DFT results

HfPt3Se8 [P2/m], sheet, 2 layers; PBE; IP: 5.02 eV
Ga5As2Sb3 [#160], (11-20) face, slab thickness = 8.5 Å; r2SCAN+rVV10; IP: 4.93 eV
KGdO2 [R-3m], (11-20) surface, 3.5 Å film; PBEsol; IP: 3.37 eV
Bi2Sb2SeTe5 [#12], nanosheet, 3 ML; LDA; IP: 5.17 eV
GaInNAs [#156], (11-20) face, slab thickness = 7.5 Å; PBE; IP: 5.06 eV
ZrS2 [P21/c], (010) surface, 9.5 Å film; vdW-DF-cx; IP: 3.93 eV; vs expt.: ZrS2 (P-3m1): ionisation energy = 6.9 eV (single crystal, (001) face, photoemission threshold)
CdHgTe2 [P3m1], (11-20) surface, 6.9 Å film; PBEsol; IP: 5.32 eV
Sn3S2Se4 [C2/m], sheet, 1 layer; HSE06@PBE; IP: 6.59 eV
BiCuSeO [P4/nmm], (100) surface, 9.7 Å film; HSE06; IP: 4.72 eV
ScInSe3 [P3m1], sheet, 1 layer; LDA (remark: doubtful); IP: 4.93 eV
Na2Te (sodium telluride), (110) slab, approx. thickness 8 Å, Ag instead of the outermost Na; PBE+D3(BJ); IP: 5.26 eV
MgCdSSe [#156], (11-20) face, slab thickness = 8.3 Å; PBEsol; IP: 6.28 eV
zinc blende aluminum nitride, (110) face, slab thickness = 7.7 Å; HSE06@PBE; IP: 6.42 eV; vs expt.: AlN (P63mc): ionisation energy = 9.5 eV (air-exposed epitaxial film, unchanged after sputter and anneal, synchrotron ARUPS)
zinc blende gallium nitride, (110) face, slab thickness = 7.9 Å; PBEsol+D3(BJ); IP: 5.62 eV; vs expt.: GaN (P63mc): ionisation energy = 7.5 eV (p-type; sum of electron affinity and band gap)
Pb3SSe2 [Immm], (001) surface, 12.8 Å film; revTPSS; IP: 4.70 eV
ZrHf3S8 [#164], nanosheet, 2 ML; PBE+D3(BJ); IP: 6.33 eV
2H-silicon carbide, (10-10) face, slab thickness 5.4 Å, H-passivated; PBE; IP: 5.06 eV
zinc-blende AlAs [F-43m], (110) surface, 4.1 Å film; PBE; IP: 5.63 eV; vs expt.: AlAs (F-43m): ionisation energy = 6 eV
ZrSSe [P-3m1], sheet, 4 layers; r2SCAN; IP: 6.17 eV
zinc blende ZnSe [#216], (110) face, slab thickness = 12.2 Å; HSE06; IP: 6.35 eV; vs expt.: ionisation energy = 6.82 eV ((110) face, photothreshold)
SnGeSi4 [#44], (010) face, slab thickness 6.0 Å, H-passivated; LDA; IP: 4.55 eV
WSiC2 [#160], (11-20) face, slab thickness = 6.2 Å; PBE; IP: 4.67 eV
ZnSnS2 [R3m], sheet, 3 layers; rev-vdW-DF2 (remark: doubtful); IP: 5.66 eV
YF3 [P-3m1], (10-10) surface, 17.0 Å film; PBE0@PBE; IP: 11.17 eV
α-quartz SiO2 [P3221], (0001) surface, 9.2 Å film; HSE06@PBE; IP: 9.77 eV; vs expt.: SiO2 (amorphous): ionisation energy = 9.4 eV
Ti2N2ClBr [#25], nanosheet, 3 ML; LDA (remark: doubtful); IP: 5.69 eV
PbSnSe2 [R-3m], (11-20) surface, 8.5 Å film; PBEsol; IP: 4.58 eV
CdGePAs [#160], (11-20) face, slab thickness = 4.1 Å; PBEsol; IP: 5.51 eV
CuBaTeF [#129], (100) face, slab thickness = 4.3 Å; MS2; IP: 3.42 eV
orthorhombic magnesium silicon nitride [#33], (100) face, slab thickness = 13.2 Å; TPSS; IP: 4.75 eV
Sr2Cl2BrI [R3m], (11-20) surface, 4.8 Å film; HSE06@PBE; IP: 7.06 eV
LiAgCl2 [R3m], (11-20) surface, 4.0 Å film; LDA; IP: 6.62 eV